Simulation summary

At the r2SCANh level, rhombohedral AlBi7Ca12Ge12O48 (space group No. 148) shows a computed band gap of 4.0 eV.
According to band alignment in G0W0 (on r2SCAN's bands), the (110) surface plane of minium (Pb3O4) has an ionisation energy by G0W0 of 5.86 eV and an electron affinity by G0W0 at the most stable face of 3.35 eV.
At the DFT (r2SCAN) level, tetragonal In2Pd4La (space group No. 139) shows a volume of 19 Å³/atom.
At the hybrid DFT (HSE06) level, triclinic Y2MoO12Se3 (space group No. 2) shows a computed least direct gap of 4.24 eV and a computed band gap with spin-orbit coupling of 4.17 eV.
At the r2SCAN+rVV10 level, the (102) surface of LiAlTe2 (space group I-42d) shows a surface energy of 0.5 J/m2.
At the derived from HSE06, and from the study of self-trapping (r2SCAN, with the carrier's self-interaction removed), with any spin-orbit correction level, monoclinic SnZrO4 (space group No. 13) shows a computed band gap, with any spin-orbit shift, less the depth of the self-trapped electron's level of 3.80 eV.
At the DFT (r2SCAN) level, monoclinic Pr4Sb3Se (space group No. 13) shows a shear modulus of 38 GPa and a Young's modulus of 94 GPa.
According to r2SCAN+rVV10, a (201)-oriented L10 PtCo surface has a surface energy of 2.5 J/m2.
According to DFT (r2SCAN), monoclinic ZrHf4C4 (space group No. 12) has a formation energy of -1.0 eV/atom.
According to DFT (r2SCAN), orthorhombic In2Pt5 (space group No. 66) has a bulk modulus of 188 GPa.
According to r2SCAN+U, a (10-11)-oriented trigonal MnMg2F6 surface (space group No. 162) has a surface energy of 0.7 J/m2.
At the G₀W₀@r2SCAN level, orthorhombic SnCaSr (space group No. 62) shows a computed band gap by G0W0 of 0.76 eV.
According to DFT (r2SCAN), Pd2Te (space group Pnma) has a volume of 19 Å³/atom.
At the DFT (r2SCAN) level, Mn2VGa (space group Fm-3m) shows a volume of 14 Å³/atom. When it is measured, the volume is 14.15 Å³/atom (diffraction).
According to DFT (r2SCAN), orthorhombic In5As3Se3 (space group No. 25) has a magnetic moment of 0.0 μB/atom.
According to DFT (r2SCAN), tetragonal Pd4BaLi8 (space group No. 139) has a volume of 17 Å³/atom.